| crystal | space group | case | expt. | functional | remark | result |
|---|---|---|---|---|---|---|
| vacancy-ordered double perovskite cesium titanium(IV) chloride | - | - | volume = 29.64 Å³/atom (diffraction) | DFT-r2SCAN | - | V/N 30.7 Å³ per atom |
| L21 TaRu$_2$Al | - | - | - | DFT-PBEsol | doubtful | DOS within ~0.2 eV of E$_F$ 0.032 states/eV per atom |
| Ni$_2$Al$_5$ | I4/mmm | -1.2% uniaxial strain parallel to [110] | - | DFT-PBE | - | DOS within ~0.2 eV of E$_F$ 0.341 states/eV per atom; uniaxial stress σ (positive in tension) -1.548 GPa |
| HfZrO$_4$ (hafnium zirconate) | R$\bar{3}$m | - | - | LAK | - | V/N 11.1 Å³ per atom |
| orthorhombic nickel monogermanide | Pnma | - | - | DFT-r2SCAN | - | DOS within ~0.2 eV of E$_F$ 0.272 states/eV per atom |
| Pt$_3$In$_3$BC | Amm2 | - | - | DFT (LDA) | doubtful: it includes the strain energy of another functional's geometry | heat of formation 0.34 eV atom⁻¹ |
| zinc blende aluminium arsenide | F$\bar{4}$3m | +1.2% uniaxial strain parallel to [001] | unstrained AlAs (zincblende, F-43m): smallest direct gap = 3.14 eV (300 K, transmission) | PBE0@PBE | - | calculated minimum direct band gap 3.131 eV |
| W$_2$MoS$_3$Se$_3$ | - | ultrathin sheet, uniaxial strain ε$_{yy}$ = +3.6%, y in-plane and ⊥ shortest lattice vector | - | HSE06@PBE | - | calculated E$_{gap}$ 1.93 eV |
| Zn2PCl | - | sheet | - | DFT-PBE | - | calculated minimum direct band gap 0.470 eV |
| Pb$_3$P$_2$As$_4$Cl$_4$ | P3m1 | under 6 GPa pressure | - | DFT (LDA) | - | calculated E$_{gap}$ 0.00 eV |
| MoSeTe | P-6m2 | -1.5% biaxial strain in the (0001) plane | - | LDA (VWN) | - | calculated E$_{gap}$ 0.55 eV |
| Pb2HgSe3 | P-3m1 | - | - | PW91 | - | heat of formation -0.40 eV atom⁻¹ |